When YCrMoN4 in Pmmn is calculated with r²SCAN, the magnetic moment is 0.0 μB per atom.
We ran r2SCAN+rVV10 on GaGeF7 in Imma and found that its crystallographic density D_x is 4.05 g/cc, its ΔE vs. competing phases is 1 meV/atom and its cohesive energy (E_coh) is 4.22 eV/atom.
When WRuIr2Pt in Cm is calculated with r²SCAN, the crystallographic density D_x is 19.82 g/cc, the ΔE vs. competing phases is 28 meV/atom, the cohesive energy (E_coh) is 7.11 eV/atom and the density of states at the Fermi level is 0.60 per eV per atom.
When Ga2SbAs3 in Cm is calculated with r2SCAN+rVV10, the cell volume per atom is 24 Å³ per atom.
We ran r²SCAN on the (210) surface of V5Rh3 in P-4m2 and found that its surface energy γ is 2.6 J m⁻².
We ran r²SCAN on Sc7N in R-3m and found that its highest magnetic moment on any atom is 0.63 μB, its μ_0M is 0.03 T, its absolute DOS spin polarization at E_F is 20 % and its energy advantage of parallel spin alignment over the best alternative arrangement is -6 meV per magnetic atom.
We ran r2SCAN+rVV10 on Sc2SnSe5 in C2/m and found that its cell volume per atom is 25 Å³ per atom.
We ran r²SCAN on Y4CoSi2 in Pnma and found that its cell volume per atom is 23 Å³ per atom.
When Ag3InGeO5 in P4/nmm is calculated with r²SCAN, the cell volume per atom is 14 Å³ per atom.
Measurements on CaTe (Fm-3m) find a volume of 31.93 Å³/atom (diffraction). When CaTe in F-43m is calculated with r2SCAN+rVV10, the cell volume per atom is 44 Å³ per atom.
We ran r²SCAN on La2Fe2GeSi3 in Amm2 (remark: the magnetic order is undecided) and found that its magnetic moment is 0.7 μB per atom.
When MnInO3 (P63cm) is measured, the ordered moment is 3.25 μB (for Mn, at 1.5 K, by neutron diffraction, on a powder). We ran r²SCAN on indium manganite in P63cm and found that its highest magnetic moment on any atom is 3.17 μB, its μ_0M is 0.27 T and its energy advantage of parallel spin alignment over the best alternative arrangement is -72 meV per magnetic atom.